selenate jarosite RbFe3(SeO4)2(OH)6: calculated and measured properties

Volume
- lab: 10.84 Å³/atom (100 K, diffraction)
- calculated, r²SCAN+U: 11.04 Å³/atom